DFT results

With DFT (PBE), we obtain for TiSiO4 (P-3m1) a hole mass (harmonic mean over directions) of 1.162 m_e.
Calculations on YAl4N5 (R-3m) with DFT (PBE) yield a hole mass (harmonic mean over directions) of 0.438 m_e.
With r²SCAN+rVV10, we obtain for Sr2ZrGeO6 (Amm2) a hole mass (harmonic mean over directions) of 1.480 m_e.
Calculations on Ga2Se3 (gallium(III) selenide) (P6122) with DFT (PBEsol) yield a hole mass (harmonic mean over directions) of 0.541 m_e.
With DFT (PBEsol), we obtain for Na2MnF6 (Fm-3m) (remark: doubtful) a hole mass (harmonic mean over directions) of 4.476 m_e.
With DFT-LDA, we obtain for KTlTeCl6 (P42/mmc) (remark: doubtful) a hole mass (harmonic mean over directions) of 1.736 m_e.
With DFT (PBEsol), we obtain for Mg2ZrTiO6 (I4/m) (remark: doubtful) a hole mass (harmonic mean over directions) of 0.728 m_e.
Calculations on In4GeO8 (C2/m) with DFT (PBE) (remark: doubtful) yield a hole mass (harmonic mean over directions) of 4.895 m_e.
Calculations on WMo3S5Se3 (Cm) (ε_biax = +2.4% in the (100) plane) with GFN1-xTB (tight binding) yield a hole mass (harmonic mean over directions) of 1.253 m_e.
Calculations on Rb2NaBiF6 (P4/mmm) with DFT (PBEsol) yield a hole mass (harmonic mean over directions) of 0.529 m_e.
With DFT-LDA, we obtain for Sc2InN3 (C2/m) (-2.4% biaxial strain in (001), no Poisson relaxation) a hole mass (harmonic mean over directions) of 0.449 m_e and a mean in-plane stress, positive in tension of -14.46 GPa.
Calculations on antifluorite potassium selenide with DFT-LDA (remark: doubtful) yield a hole mass (harmonic mean over directions) of 2.533 m_e.
Calculations on WMoS4 (P-6m2) with PBEsol+SOC yield a hole mass (harmonic mean over directions) of 0.671 m_e.
Calculations on ScBaPI2 (P-6m2) (at 6 GPa) with DFT (PBE) yield a hole mass (harmonic mean over directions) of 0.192 m_e.
Calculations on 3R-molybdenum diselenide (+1.5% biaxial strain in (0001), no Poisson relaxation) with GFN1-xTB (tight binding) (remark: doubtful: it relaxed to a cell whose proportions differ from the given one's by over 8%) yield a hole mass (harmonic mean over directions) of 1.304 m_e, an energy relative to the unstrained cell of 4.450 meV/atom and a mean in-plane stress, positive in tension of 2.278 GPa. Measurements on MoSe2 (P63/mmc) find a hole mass of 0.6 m_e (monolayer, 80 K, micro-ARPES).
With DFT (PBEsol), we obtain for Cd3ZnSeTe3 (R3m) (at 1.5 GPa) a hole mass (harmonic mean over directions) of 0.153 m_e.
With DFT-LDA, we obtain for Na2O (sodium oxide) (Pn-3m) (with the lattice vectors of Ag2O) (remark: doubtful) a hole mass (harmonic mean over directions) of 0.733 m_e.
With r2SCAN meta-GGA, we obtain for MgZn5O6 (Cm) a hole mass (harmonic mean over directions) of 0.695 m_e.
Calculations on Cd5Pb3Te8 (Cm) with PBE+D3(BJ) yield a hole mass (harmonic mean over directions) of 0.799 m_e.
With LAK, we obtain for GaTaCl8 (P2) (remark: doubtful) a hole mass (harmonic mean over directions) of 4.149 m_e.
With DFT-LDA, we obtain for SrBaF4 (P4/mmm) (remark: doubtful) a hole mass (harmonic mean over directions) of 2.763 m_e.
With DFT (PBEsol), we obtain for NbVO5 (Cm) (pressurized to 8 GPa) a hole mass (harmonic mean over directions) of 1.893 m_e.
Calculations on CdPtH6 (R-3) (pressurized to 6 GPa) with DFT-LDA yield a hole mass (harmonic mean over directions) of 0.473 m_e.
With DFT (PBE), we obtain for HfSnSi2O8 (I-4m2) a hole mass (harmonic mean over directions) of 2.428 m_e.